DFT results

| Crystal | Space group | System | expt. | Method | Remark | Longitudinal speed of sound in a polycrystal [km/s] | Transverse speed of sound in a polycrystal [km/s] | Elastic Debye temperature [K] |
|---|---|---|---|---|---|---|---|---|
| calcium aluminum vanadium oxide Ca2AlVO6 | Fm-3m | - | - | PET-MAD-S 1.6 (machine-learned potential) | - | 9.358 | 5.472 | 829.1 |
| intermetallic NaMgBi | F-43m | - | - | AM05 | - | 3.272 | 1.886 | 201.3 |
| ordered Mg0.5Zn0.5Se | I-42d | - | - | PBEsol | - | 4.414 | 2.171 | 251.0 |
| Mg3Y | Pm-3m | - | - | PET-OMAD-S (machine-learned potential) | - | 4.948 | 2.837 | 321.0 |
| intermetallic ScMn5 | F-43m | - | - | HSE06 | not the ground state; doubtful | 4.548 | 2.611 | 322.4 |
| CuGaTeS | Cc | - | - | PBEsol | - | 4.503 | 2.396 | 283.8 |
| TiAg2Al3 | Pm | - | - | PBEsol | - | 5.360 | 2.773 | 366.4 |
| BaSrH3Br | C2/m | - | - | PBEsol | - | 3.771 | 2.159 | 267.6 |
| cesium potassium sulfide CsKS | F-43m | - | - | MACE-MPA-0+D3(BJ) (machine-learned potential) | - | 3.003 | 1.393 | 137.5 |
| silver tin antimonide AgSnSb | F-43m | - | - | PBEsol | - | 3.391 | 1.377 | 157.9 |
| intermetallic TaCu3 | Pm-3m | - | - | SevenNet-0 (machine-learned potential) | - | 4.541 | 2.056 | 292.9 |
| TaNbMo | Imma | - | - | PBEsol | - | 5.216 | 2.530 | 326.8 |
| CsRbSiH6 | F-43m | - | - | LDA | - | 3.421 | 1.837 | 251.4 |
| intermetallic Sm2ZnAl | P4/mmm | - | - | PBEsol | - | 3.438 | 1.985 | 226.8 |
| InAl3P2Sb2 | Cmm2 | - | - | PBEsol | - | 5.121 | 2.817 | 316.9 |
| barium strontium magnesium nitride Ba2SrMg6N6 | P-31m | - | - | PBEsol | - | 6.463 | 3.877 | 516.3 |
| niobium antimonide Nb3Sb | Pm-3n | at 8 GPa | Nb3Sb (Pm-3n) at ambient pressure: Debye temperature = 345 K (by calorimetry) | r²SCAN | - | 6.093 | 3.274 | 418.0 |
| yttrium tin arsenide Y3SnAs4 | Pm-3m | - | - | PBEsol | - | 4.770 | 2.674 | 307.3 |
| AgICl6 | Fm-3m | - | - | LDA | - | 4.416 | 2.115 | 222.8 |
| intermetallic Ta8Zr3Nb | C2/m | - | - | r²SCAN | - | 4.096 | 1.939 | 242.3 |
| ScNbRh4 | F-43m | - | - | PET-OMat-S (machine-learned potential) | - | 5.835 | 3.088 | 406.8 |
| cobalt magnesium antimonide CoMgSb | F-43m | - | - | MACE-MPA-0 (machine-learned potential) | - | 4.496 | 2.436 | 304.7 |
| La6Cu2SiGeSe14 | P3 | - | - | PBEsol | - | 3.996 | 2.211 | 251.8 |
| KRbLaYTe3S | Pm | - | - | HISS | - | 3.464 | 1.995 | 199.5 |
| intermetallic ScZrRhCu | F-43m | - | - | PET-OMAD-S (machine-learned potential) | - | 4.948 | 2.317 | 303.5 |
| barium germanide Ba2Ge | Fm-3m | - | - | PET-OMAD-S (machine-learned potential) | - | 2.936 | 1.709 | 163.3 |
| Ti4N | Pm-3m | - | - | PET-OMat-S (machine-learned potential) | - | 7.431 | 4.141 | 563.0 |
| Mg2ScTi3C2Sn2 | Fmmm | - | - | PBEsol | - | 6.634 | 3.963 | 519.5 |
| Cu6Si2N | Fm-3m | - | - | PET-OMAD-S (machine-learned potential) | - | 5.254 | 2.255 | 335.4 |
| MgBe2ZnSe3S | Cm | - | - | PBEsol | - | 5.290 | 2.841 | 350.7 |
| intermetallic ZrV5 | Cmmm | - | - | PBEsol | - | 5.293 | 1.730 | 240.9 |
| potassium tantalum ruthenium oxide K2TaRuO6 | Fm-3m | - | - | MACE-MPA-0 (machine-learned potential) | - | 6.844 | 3.781 | 538.1 |